| Crystal | Symmetry | Case | Theory | Remark | Result | experiment |
|---|---|---|---|---|---|---|
| Sr12Ga4Al10O32Te | I-4, #82 | - | DFT-r2SCAN | - | cell volume per atom 16.4 Å³/atom | - |
| Sr7LaMn8Se8O48 | P1, #1 | - | r²SCAN+U | - | theoretical SOC-corrected band gap 0.99 eV | - |
| Se6S | C2, #5 | - | DFT-r2SCAN | - | formation energy per atom 0.01 eV/atom | - |
| BaAc2GeSe2(001) | Pmma, #51 | - | r²SCAN+rVV10 | - | surface energy σ 0.78 J/m² | - |
| Mg2Zr5O12 | P1, #1 | - | DFT-r2SCAN | - | bulk modulus B0 189 GPa | - |
| RbPb2IBr4 | I4/mcm, #140 | - | vdW-DF3-opt2 | - | net magnetic moment μ 0.00 μ_B/atom | - |
| K3Sr2Ca2Bi3F20 | Cmmm, #65 | - | DFT-r2SCAN | - | bulk modulus B0 72 GPa | - |
| SrNdGaO4 | Aem2, #39 | Hf_Ga | the study of a defect in DD-RSH-CAM (with r²SCAN's lattice and size correction) | 4f levels left out | donor ionisation energy EC − ED calculated with DD-RSH-CAM 0.70 eV; DD-RSH-CAM depth of the defect's deepest level from the nearer band edge 0.70 eV | - |
| Cd2Be5Te7 | I-4m2, #119 | - | r²SCAN+rVV10 | - | mass per unit volume 5.40 g cm⁻³; formation energy ΔEcp relative to the most competing phases 46 meV atom⁻¹; energy of cohesion 3.26 eV/atom | - |
| Mg3BN3 | P4/mmm, #123 | - | DFT-r2SCAN | - | hydrogenic donor binding energy 30.1 meV; orbit radius of a donor electron in the hydrogenic model 17.9 Å; effective static dielectric constant seen by a point charge 13.2 | - |
| BaLa4Dy4Ru6 | P4/mmm, #123 | - | DFT-r2SCAN | - | formation energy per atom -0.25 eV/atom | - |
| ZrCuSiAs-type LaZnAsO(102) | - | - | r²SCAN+rVV10 | - | ionization potential 3.79 eV | - |
| Al2Ge5O13 | P-1, #2 | - | G₀W₀@r²SCAN | - | theoretical direct–fundamental quasiparticle gap difference (G₀W₀, electron–hole interaction neglected) 0.00 eV | - |
| Nd3BeAlS7 | P6_3, #173 | - | DD-r²SCANH | 4f levels left out | offset of the lowest direct gap above the band gap computed with DD-r²SCANH 0.21 eV | - |
| Re7NiSi8 | R3 | - | DFT-r2SCAN | - | bulk modulus B0 253 GPa | - |
| AlF3 | P6/mmm, #191 | - | DFT-r2SCAN | - | mass per unit volume 2.95 g cm⁻³; formation energy ΔEcp relative to the most competing phases 14 meV atom⁻¹; energy of cohesion 5.41 eV/atom | AlF3 (R-3c): density 3.07 g/cm³ (288 to 298 K), cohesive energy 2067.5 kJ/mol (298 K, standard enthalpy of atomisation) |
| Cs3Li2SiSe2 | P-42m, #111 | - | r²SCAN+rVV10 | - | mass per unit volume 3.98 g cm⁻³; formation energy ΔEcp relative to the most competing phases 37 meV atom⁻¹; energy of cohesion 3.04 eV/atom | - |
| BiInS | C2/m | - | optB86b-vdW | - | cell volume per atom 29.4 Å³/atom | - |
| Fe3Al2N3 | P-3m1, #164 | - | DFT-r2SCAN | - | theoretical bandgap 0.00 eV | - |
| Lu2C | R-3m, #166 | - | r²SCAN+D4 | the magnetic order is undecided | net magnetic moment μ 0.06 μ_B/atom | - |
| Sc4As3Se(10-10) | P-3m1, #164 | - | DFT-r2SCAN | - | Ead (intact NH3, r2SCAN) -1.12 eV | - |
| enargite-type Cu3PSe4 | - | - | DFT-HSE06 | - | theoretical minimum direct band gap 1.08 eV; theoretical SOC-corrected band gap 1.03 eV | optical gap 1.4 eV (at room temperature, by diffuse reflectance, on a powder), band gap 1.35 eV (optical band gap) |
| Ba2CuP2 | C2/m, #12 | - | vdW-DF-cx | - | mass per unit volume 4.97 g cm⁻³; DOS at EF 0.24 per eV per atom | - |
| Cs2GaAsS | C2/m, #12 | - | HSE06+D3 | - | formation energy per atom -0.94 eV/atom | - |